{"compound": "RuZrPb2O6", "space_group": "Fm-3m", "method": "RPBE", "net moment [μB/atom]": 0.20}
{"compound": "SnSc2NiO6", "space_group": "P-6m2", "method": "PBEsol", "lattice constant a [Å]": 3.479, "lattice constant c [Å]": 11.10, "density [g/cm³]": 5.185, "mean distance to the nearest neighbour [Å]": 1.972}
{"compound": "Ge2HfTiO6", "space_group": "Fm-3m", "system": "constrained to the Sn2HfTiO6 lattice", "method": "HSE06", "theoretical smallest direct gap [eV]": 2.783}
{"compound": "scheelite-type TcAgO4", "system": "at p = 3 GPa", "method": "mBJ", "remark": "doubtful", "hole mass (harmonic mean over directions) [m_e]": 2.587}
{"compound": "ordered Sn0.5Si0.5O2", "space_group": "C2", "method": "PBEsol", "volume [Å³/atom]": 18.1}
{"compound": "YFe3", "space_group": "R-3m", "system": "+1.5% uniaxial strain along [0001]", "method": "CHGNet 0.3.0 (machine-learned potential)", "volume [Å³/atom]": 15.4}
{"compound": "orthorhombic Co2P", "system": "under uniaxial strain of -1.5% in the [001] direction", "method": "PBEsol", "energy relative to the unstrained cell [meV/atom]": 2.238, "uniaxial stress, positive in tension [GPa]": -4.552}
{"compound": "CoNiSi4", "space_group": "P4/mmm", "method": "r2SCAN", "remark": "without LO-TO splitting", "top optical phonon [cm-1]": 438}
{"compound": "SnGeSb2Te5", "space_group": "P1", "system": "56% unlike-species pairs, P1 ordering", "method": "SevenNet-l3i5 (machine-learned potential)", "bulk modulus [GPa]": 21}
{"compound": "α-AlNaO2", "method": "PW91", "mean electron mass [m_e]": 0.41}
{"compound": "Sn4Pt", "space_group": "Ccce", "system": "under uniaxial strain of +1.5% in the [001] direction", "experimental value": "unstrained Sn4Pt (Ccce): volume = 23.39 Å³/atom (diffraction)", "method": "r2SCAN", "volume [Å³/atom]": 24.1}
{"compound": "BaRh2", "space_group": "Fd-3m", "experimental value": "Debye temperature = 178 K (calorimetric, T³ term of the low-temperature heat capacity)", "method": "r2SCAN", "Poisson's ratio (Hill average)": 0.362, "longitudinal speed of sound in a polycrystal [km/s]": 3.981, "transverse speed of sound in a polycrystal [km/s]": 1.850, "elastic Debye temperature [K]": 225.9}
{"compound": "ZnK4AsP", "space_group": "R3m", "system": "under uniaxial strain of +1.5% in the [11-20] direction", "method": "MACE-MPA-0 (machine-learned potential)", "volume [Å³/atom]": 36.1}
{"compound": "Ba2LaSbO6", "space_group": "R-3", "system": "+2% biaxial strain in the (0001) plane", "method": "PBE", "strain normal to the (0001) plane [%]": -1.736}
{"compound": "Sn3Ge4SeTe6", "space_group": "Cm", "method": "r2SCAN", "theoretical smallest direct gap [eV]": 0.453}
{"compound": "HfY2GeO7", "space_group": "Cm", "method": "r2SCAN", "theoretical smallest direct gap [eV]": 5.011}
{"compound": "VAsCl", "system": "sheet", "method": "PBEsol", "remark": "doubtful", "work function [eV]": 3.83}
{"compound": "AlBN2", "space_group": "P3m1", "system": "-1.2% biaxial strain in the (0001) plane", "method": "LDA", "volume [Å³/atom]": 7.9}
{"compound": "CaGe", "space_group": "Cmcm", "method": "r2SCAN", "remark": "doubtful: it includes the strain energy of another functional's geometry", "energy of formation [eV/atom]": -0.74}
{"compound": "cristobalite-like BAsO4", "system": "under uniaxial strain of +1% in the [110] direction", "method": "r2SCAN", "theoretical band gap [eV]": 4.90}
{"compound": "rammelsbergite (NiAs2)", "space_group": "Pnnm", "system": "+2.4% biaxial strain in the (001) plane", "experimental value": "unstrained NiAs2 (Pnnm): volume = 16.29 Å³/atom (diffraction)", "method": "PBEsol", "volume [Å³/atom]": 16.4}
{"compound": "cubic Cs3Sb", "system": "+2.4% strain along [110], no Poisson relaxation", "method": "PBE", "mean electron mass [m_e]": 0.17}
{"compound": "ordered PbS0.25Se0.75", "space_group": "I4/mmm", "method": "PBE", "remark": "doubtful: it includes the strain energy of another functional's geometry", "energy of formation [eV/atom]": -0.55}
{"compound": "HfWSe2Te2", "space_group": "P-6m2", "method": "r2SCAN+D3(BJ)", "density of states within about 0.2 eV of the Fermi level [states/eV per atom]": 0.261}
{"compound": "AlGa2N3", "space_group": "I-4m2", "method": "PBEsol", "lattice constant a [Å]": 3.155, "lattice constant c [Å]": 13.34, "density [g/cm³]": 5.215, "mean distance to the nearest neighbour [Å]": 1.921, "shortest distance from N to its first shell of neighbours [Å]": 1.898, "longest distance from N to its first shell of neighbours [Å]": 1.949}
{"compound": "In2Al5PAs6", "space_group": "Cm", "system": "+1.8% shear strain between [100] and [010]", "method": "r2SCAN", "hole mass (harmonic mean over directions) [m_e]": 0.265, "energy relative to the unstrained cell [meV/atom]": 0.786, "shear stress [GPa]": 0.583}
{"compound": "WHfTe4", "system": "sheet", "method": "MACE-MPA-0 (machine-learned potential)", "lowest optical phonon at the zone centre (negative if imaginary) [cm⁻¹]": 47.92}
{"compound": "BaLiP", "space_group": "P-62m", "system": "under biaxial strain of +0.8% in the (0001) plane", "method": "PBEsol", "theoretical band gap [eV]": 0.70}
{"compound": "Co6IrTi4Ge6", "space_group": "Im-3m", "method": "PBE", "lattice constant a [Å]": 7.734}
{"compound": "PtRb2H6", "space_group": "Fm-3m", "method": "r2SCAN", "volume [Å³/atom]": 17.1}
{"compound": "ordered InSe0.5S0.5", "space_group": "P-6m2", "system": "under biaxial strain of +0.75% in the (0001) plane", "method": "PBE+D3(BJ)", "theoretical smallest direct gap [eV]": 0.379}
{"compound": "TaSbS5", "space_group": "Amm2", "method": "PBEsol", "theoretical band gap [eV]": 0.00}